DFT results

## CrO3 in Ama2
r²SCAN+rVV10 results
magnetic moment: 0.00 μB/atom

## CuSc$_{2}$InS$_{4}$ in #10, (001) slab
r²SCAN+rVV10 results
specific surface energy: 0.20 J/m²

## cubic spinel CdCr$_{2}$O$_{4}$, (210) slab
r²SCAN results
remark: may be polar
specific surface energy: 1.81 J/m²

## Cr$_{2}$W$_{2}$O$_{9}$ in #167
r²SCAN+U results
calculated density: 7.44 g/cc
formation energy with respect to competing phases: 39 meV per atom

## pyrochlore Cd$_{2}$Re$_{2}$O$_{7}$, (110) slab
r²SCAN+rVV10 results
specific surface energy: 1.44 J/m²

## Na$_{3}$C$_{26}$(BH$_{4}$)$_{2}$ in #1
r²SCAN+rVV10 results
sliding energy barrier: 0.02 meV/Å²
energy barrier for interlayer sliding at the more resistant gap if two exist: 0.02 meV/Å²

## Ti$_{2}$FeCo in #225, (331) slab
r²SCAN results
vacuum work function: 4.06 eV

## NaBeN in #64, (100) slab
r²SCAN results
ionization energy: 1.53 eV

## IrCu$_{2}$Be$_{15}$ in #44
r²SCAN results
mean atomic volume: 8.6 Å³ per atom

## Mg$_{3}$ZnIn$_{8}$S$_{16}$ in #10
an optimally tuned hybrid (PBE-based) results
tuned fraction of short-range exact exchange: 30.3 %
Wannier spread Ω of the orbital used for tuning: 1.96 Å²

## SnTe$_{5}$ in #10, (110) slab
r²SCAN+rVV10 results
specific surface energy: 0.32 J/m²

## MgFe$_{7}$Sc$_{15}$InS$_{32}$ in #160
r²SCAN results
mean atomic volume: 20.8 Å³ per atom

## Ge in #12
a learned potential, on a structure that the potential relaxed and DFT didn't results
V$_{MLIP}$ (MLIP-relaxed geometry, not DFT-relaxed): 22.73 Å³ per atom
MLIP formation energy (MLIP-relaxed structure, no DFT relaxation): 0.113 eV/atom
ΔE$_{MLIP}$ vs. competing phases (MLIP-relaxed, not DFT-relaxed): 113 meV per atom
observed: Ge (Fd-3m): volume 22.63 Å³/atom (diffraction)

## uzonite (As$_{4}$S$_{5}$), (11$\bar{1}$) slab
r²SCAN+rVV10 results
specific surface energy: 0.18 J/m²

## Ca$_{3}$Zn$_{3}$Al$_{10}$Te$_{20}$ in #1
r²SCAN results
shear modulus: 18 GPa
Young's modulus: 45 GPa

## Co$_{2}$NiGe$_{3}$ in #65
r²SCAN results
calculated energy gap: 0.00 eV

## YWB$_{4}$ in #55
HSEsol results
calculated energy gap: 0.38 eV

## KPtGa in P4/nmm
r²SCAN+rVV10 results
enthalpy of formation: -0.44 eV/atom

## HfTaC$_{2}$ in #166, neutral vacancy on the C sublattice (V$_{C}$), in the carbon-rich limit
r²SCAN results
E$_{form}$: 1.22 eV

## HfNi3 in P63/mmc, (0001) surface, no spin
r²SCAN results
specific surface energy: 2.29 J/m²

## SnP$_{4}$O$_{11}$ in #12
HSE06 results
calculated lowest direct bandgap: 5.64 eV
calculated band gap with SOC: 5.57 eV

## Co$_{4}$Sn$_{7}$Ge in #38
r²SCAN results
calculated density: 8.95 g/cc
formation energy with respect to competing phases: 144 meV per atom
energy of cohesion: 3.67 eV/atom
Fermi-level density of states: 0.31 per eV per atom

## NiAs-type MnAs
r²SCAN results
mean atomic volume: 17.4 Å³ per atom
observed: MnAs (Pnma): volume 16.73 Å³/atom (diffraction)

## SrCa2(OH)F5 in P3m1
r²SCAN results
enthalpy of formation: -3.63 eV/atom

## Cs$_{2}$Zn$_{2}$BeTe$_{4}$ in #72
HSE06 results
calculated energy gap: 2.77 eV

## Cs$_{2}$PtTe$_{2}$ in #71
r²SCAN+rVV10 results
calculated density: 6.33 g/cc
formation energy with respect to competing phases: -48 meV per atom
energy of cohesion: 3.50 eV/atom

## Dy$_{10}$TiSi$_{9}$O$_{34}$ in #8, (31$\bar{2}$) slab
r²SCAN results
remark: may be polar
specific surface energy: 1.39 J/m²

## AgIn$_{3}$Sb$_{2}$Te$_{2}$ in #115, (001) slab
the study of adsorption in HSE06+D4 (starting from r²SCAN+rVV10's structures) results
HSE06-D4 E$_{ad}$ of S: 0.66 eV

## chalcopyrite ZnGeAs$_{2}$ in #122
HSE06 results
calculated energy gap: 1.04 eV
observed: band gap 1.15 eV (chalcopyrite, at Γ)

## Cs$_{8}$(NO$_{2}$)(N$_{3}$)$_{7}$ in #25
r²SCAN results
calculated density: 3.37 g/cc
formation energy with respect to competing phases: 19 meV per atom
energy of cohesion: 3.93 eV/atom

## Mn$_{3}$YO$_{5}$ in P6$_{3}$/mmc, #194
r²SCAN results
bulk elastic modulus: 146 GPa

## LiBeSb in #216
r²SCAN results
enthalpy of formation: -0.34 eV/atom